Calculated properties

ordered HgSe₀.₁₂₅S₀.₃₇₅Te₀.₅ [C2, monoclinic] / DFT (PBEsol) / mean atomic volume 30.2 Å^3/atom
YZr₂Ga [Cmcm, orthorhombic] / DFT (PBEsol) / DOS near E_F (about ±0.2 eV) 1.032 states/eV per atom
NaAgC2 [P4/mmm] / PET-OMat-S (machine-learned potential) / bulk modulus B_0 38 GPa
barium trisulfide [Aea2, orthorhombic] / HISS+SOC / theoretical VBM–CBM gap 2.65 eV [experimental value: BaS3 (P-421m): optical gap 2.6 eV (give or take 0.1, at room temperature, from a Tauc plot of transmittance, on a polycrystalline film)]